DFT results

Within MACE-MPA-0 (machine-learned potential), MnSnO3 in R3c, No. 161 (remark: not the ground state) is found to have a shear modulus (Hill average) of 66.79 GPa, a Young's modulus (Hill average) of 177.2 GPa, an elastic constant C11 of 283.9 GPa, an elastic constant C12 of 145.2 GPa, an elastic constant C13 of 119.2 GPa and an elastic constant C33 of 216.0 GPa.
AgGaO2 in R-3m, No. 166 (in the AgInO2 lattice) was studied in PET-MAD-S 1.6 (machine-learned potential), where its shear modulus (Hill average) equals 14.63 GPa, its Young's modulus (Hill average) equals 40.31 GPa, its elastic constant C11 equals 65.98 GPa, its elastic constant C12 equals 55.91 GPa, its elastic constant C13 equals 14.79 GPa and its elastic constant C33 equals 213.6 GPa.
Ba2FeVO6 in P4/mmm was studied in CHGNet 0.3.0 (machine-learned potential), where its shear modulus (Hill average) equals 61.56 GPa, its Young's modulus (Hill average) equals 159.1 GPa, its elastic constant C11 equals 210.2 GPa, its elastic constant C12 equals 101.1 GPa, its elastic constant C13 equals 89.32 GPa and its elastic constant C33 equals 176.9 GPa.
Within PET-OMat-S (machine-learned potential), PtPd2NiSi4 in Pm, No. 6 is found to have a shear modulus (Hill average) of 58.63 GPa and a Young's modulus (Hill average) of 155.9 GPa.
LiGaS2 in P3m1, No. 156 was studied in PET-MAD-S 1.6 (machine-learned potential), where its shear modulus (Hill average) equals 19.44 GPa, its Young's modulus (Hill average) equals 50.62 GPa, its elastic constant C11 equals 84.10 GPa, its elastic constant C12 equals 38.45 GPa, its elastic constant C13 equals 20.02 GPa and its elastic constant C33 equals 65.48 GPa.
Within DFT (PBEsol), rhombohedral KNbO3 is found to have a shear modulus (Hill average) of 46.63 GPa, a Young's modulus (Hill average) of 125.3 GPa, a Poisson's ratio (Hill average) of 0.343, a longitudinal speed of sound in a polycrystal of 6.474 km/s, a transverse speed of sound in a polycrystal of 3.164 km/s and an elastic Debye temperature of 451.9 K.
Cd3Be3S4Se2 in P3m1, No. 156 was studied in PET-OMAD-S (machine-learned potential), where its shear modulus (Hill average) equals 24.80 GPa, its Young's modulus (Hill average) equals 65.97 GPa, its elastic constant C11 equals 88.90 GPa, its elastic constant C12 equals 43.99 GPa, its elastic constant C13 equals 45.00 GPa and its elastic constant C33 equals 153.8 GPa.
Ga4SbAs3 in P-43m, No. 215 was studied in MACE-MPA-0 (machine-learned potential), where its shear modulus (Hill average) equals 27.66 GPa, its Young's modulus (Hill average) equals 70.84 GPa, its elastic constant C11 equals 73.80 GPa, its elastic constant C12 equals 43.71 GPa, its elastic constant C44 equals 41.56 GPa and its Poisson's ratio (Hill average) equals 0.280.
Within Stillinger-Weber (force field), Cd3Zn3S5Te in P3m1, No. 156 is found to have a shear modulus (Hill average) of 34.31 GPa, a Young's modulus (Hill average) of 90.69 GPa, an elastic constant C11 of 146.8 GPa, an elastic constant C12 of 64.99 GPa, an elastic constant C13 of 55.81 GPa and an elastic constant C33 of 120.8 GPa.
L21 VMn2Al was studied in MACE-MPA-0 (machine-learned potential), where its shear modulus (Hill average) equals 86.57 GPa, its Young's modulus (Hill average) equals 223.4 GPa, its elastic constant C11 equals 274.7 GPa, its elastic constant C12 equals 129.1 GPa, its elastic constant C44 equals 97.19 GPa and its Poisson's ratio (Hill average) equals 0.290.
Within DFT (PBE), BSb in F-43m is found to have a shear modulus (Hill average) of 83.78 GPa, a Young's modulus (Hill average) of 195.8 GPa, an elastic constant C11 of 183.8 GPa, an elastic constant C12 of 55.64 GPa and an elastic constant C44 of 100.2 GPa.
Within DFT-LDA, ZrSiTe in P4/nmm, No. 129 is found to have a shear modulus (Hill average) of 49.51 GPa, a Young's modulus (Hill average) of 118.2 GPa, an elastic constant C11 of 206.8 GPa, an elastic constant C12 of 51.41 GPa, an elastic constant C13 of 52.06 GPa and an elastic constant C33 of 44.20 GPa.
Within SevenNet-0+D3(BJ) (machine-learned potential), BaZr2O5 in C2/m, No. 12 is found to have a shear modulus (Hill average) of 49.34 GPa, a Young's modulus (Hill average) of 129.6 GPa, a Poisson's ratio (Hill average) of 0.314, a longitudinal speed of sound in a polycrystal of 5.826 km/s, a transverse speed of sound in a polycrystal of 3.035 km/s and an elastic Debye temperature of 405.6 K.
ZrPtSi in F-43m (on the lattice of TiPtSi) was studied in optB88-vdW, where its shear modulus (Hill average) equals 73.54 GPa, its Young's modulus (Hill average) equals 201.2 GPa, its elastic constant C11 equals 333.0 GPa, its elastic constant C12 equals 214.8 GPa and its elastic constant C44 equals 85.17 GPa.
ZrMoN2 in P-6m2 was studied in PET-OMAD-S (machine-learned potential), where its shear modulus (Hill average) equals 73.17 GPa, its Young's modulus (Hill average) equals 198.7 GPa, its elastic constant C11 equals 332.0 GPa, its elastic constant C12 equals 233.6 GPa, its elastic constant C13 equals 108.6 GPa and its elastic constant C33 equals 539.8 GPa.
cubic perovskite SrMnO3 was studied in PET-OMat-S (machine-learned potential), where its shear modulus (Hill average) equals 88.36 GPa, its Young's modulus (Hill average) equals 213.6 GPa, its Poisson's ratio (Hill average) equals 0.209, its longitudinal speed of sound in a polycrystal equals 6.652 km/s, its transverse speed of sound in a polycrystal equals 4.035 km/s and its elastic Debye temperature equals 585.4 K.
Within GFN1-xTB (tight binding), diamond cubic Si in Fd-3m is found to have a shear modulus (Hill average) of 46.74 GPa, a Young's modulus (Hill average) of 118.3 GPa, an elastic constant C11 of 129.0 GPa, an elastic constant C12 of 61.44 GPa, an elastic constant C44 of 58.12 GPa and a Poisson's ratio (Hill average) of 0.265. Experiment gives it a shear modulus of 63.7 GPa (300 K), a Young's modulus of 165 GPa, a C11 of 167.72 GPa, a C12 of 63.9 GPa (diamond, 300 K), a C44 of 79.6 GPa (diamond, single crystal, pure) and a Poisson's ratio of 0.279.
Within r2SCAN meta-GGA, NbP in I41md is found to have a shear modulus (Hill average) of 112.7 GPa, a Young's modulus (Hill average) of 283.5 GPa, an elastic constant C11 of 342.1 GPa, an elastic constant C12 of 153.5 GPa, an elastic constant C13 of 126.7 GPa and an elastic constant C33 of 275.0 GPa. Measurements on NbP (I41md) find a C11 of 350 GPa (tetragonal non-centrosymmetric, single crystal, 77 K, ultrasound pulse-echo) and a C33 of 280 GPa (tetragonal, 1.8 K, ultrasound pulse-echo with density).
Within PET-OMAD-S (machine-learned potential), Sn6SeTe5 in P2/m is found to have a shear modulus (Hill average) of 21.67 GPa, a Young's modulus (Hill average) of 56.34 GPa, a Poisson's ratio (Hill average) of 0.300, a longitudinal speed of sound in a polycrystal of 3.401 km/s, a transverse speed of sound in a polycrystal of 1.818 km/s and an elastic Debye temperature of 194.2 K.
Within MACE-MPA-0 (machine-learned potential), Pd3Ni5Si8 in Pm, No. 6 is found to have a shear modulus (Hill average) of 67.43 GPa and a Young's modulus (Hill average) of 176.9 GPa.
Within PET-OMat-S (machine-learned potential), Pt3Co5Si8 in Cm is found to have a shear modulus (Hill average) of 78.75 GPa and a Young's modulus (Hill average) of 206.7 GPa.
Within PET-OMAD-S (machine-learned potential), Ag2Hg in P-6m2, No. 187 is found to have a shear modulus (Hill average) of 15.17 GPa, a Young's modulus (Hill average) of 43.16 GPa, an energy relative to the P6/mmm structure of -28.13 meV/atom, a Poisson's ratio (Hill average) of 0.423, a longitudinal speed of sound in a polycrystal of 3.006 km/s and a transverse speed of sound in a polycrystal of 1.098 km/s.
Within SevenNet-l3i5 (machine-learned potential), Pt3NiTi2Si2 in Pm, No. 6 is found to have a shear modulus (Hill average) of 32.53 GPa and a Young's modulus (Hill average) of 90.72 GPa.
CdHgSSe in Pmm2, No. 25 was studied in r2SCAN+rVV10, where its shear modulus (Hill average) equals 13.65 GPa, its Young's modulus (Hill average) equals 37.95 GPa, its Poisson's ratio (Hill average) equals 0.391, its longitudinal speed of sound in a polycrystal equals 3.421 km/s and its transverse speed of sound in a polycrystal equals 1.450 km/s.